## ZrMoCSi (space group R3m)
PBEsol results
formation enthalpy: -0.45 eV/atom

## trigonal ordered Hg<sub>0.5</sub>Zn<sub>0.5</sub>S<sub>0.75</sub>Se<sub>0.25</sub> (space group P3m1, trigonal), (11-20)-plane biaxial strain: -1.2%
PBE results
ε<sub>zz</sub> (z normal to the (11-20) plane): 1.282 %

## monoclinic ordered Sn<sub>0.25</sub>Ge<sub>0.75</sub>Te (space group Cm, monoclinic)
HSE06 results
calculated smallest direct gap: 0.487 eV

## tetragonal Al<sub>2</sub>LuLaO<sub>6</sub> (space group I-42m, tetragonal)
HSE06@PBE results
calculated electronic band gap: 5.62 eV

## trigonal BiSnInAg<sub>9</sub> (space group P3m1, trigonal), (0001)-plane biaxial strain: -1%
PBE results
ε<sub>zz</sub> (z normal to the (0001) plane): 1.143 %

## Na3As (space group P63/mmc)
LDA results
calculated smallest direct gap: 0.182 eV

## w-boron nitride (space group P6<sub>3</sub>mc, hexagonal)
GW (G0W0@PBE) results
calculated smallest direct gap: 10.15 eV
measured: BN (hexagonal (layered), P63/mmc): smallest direct gap = 6.42 eV (film, 300 K, photocurrent excitation spectroscopy)

## MnNF (space group Pmn21), +2% uniaxial strain along [001]
PBEsol results
distance from F to its farthest first-shell neighbor: 2.185 angstrom
mean lateral strain ε<sub>lat</sub>: -0.427 %

## LuSc3Mn4Si4 (space group Pm)
PBE results
formation enthalpy: -0.59 eV/atom

## Ta3W2C5 (space group R-3m), +1.8% shear strain between [1-100] and [11-20]
PET-OMat-S (machine-learned potential) results
strain energy: 1.896 meV atom⁻¹
σ<sub>shear</sub>: 3.053 GPa

## rhombohedral GeGaSbS<sub>4</sub> (space group R3m, rhombohedral)
rev-vdW-DF2 results
remark: doubtful
average DOS within approximately ±0.2 eV of the Fermi level: 0.100 states/eV per atom

## monoclinic ordered Mg<sub>0.5</sub>Hg<sub>0.5</sub>Se (space group Pm, monoclinic), (001)-plane biaxial strain: +0.5%
LDA results
electron effective mass: 0.07 m_0

## molybdenum diselenide, 2D sheet, in-plane ε<sub>xx</sub> = ε<sub>yy</sub> = +2%
PBEsol results
mean nearest-neighbor separation: 2.529 angstrom
distance between the outermost atomic planes: 3.283 angstrom
shortest center-to-vertex distance in the Se coordination polyhedron: 2.529 angstrom
distance from Se to its farthest first-shell neighbor: 2.529 angstrom

## tetragonal ordered CsPbCl<sub>1.5</sub>Br<sub>1.5</sub> (space group P4mm, tetragonal)
PET-OMAD-S (machine-learned potential) results
V/N: 38.4 Å³/atom

## BaSrTi2O6 (space group Pmm2), +2.4% uniaxial strain along [001], other dimensions held
PBEsol results
remark: doubtful
hole eff. mass (directional harmonic avg.): 1.213 m_0

## trigonal GaIn<sub>5</sub>P<sub>6</sub> (space group P31m, trigonal)
r²SCAN results
calculated smallest direct gap: 1.181 eV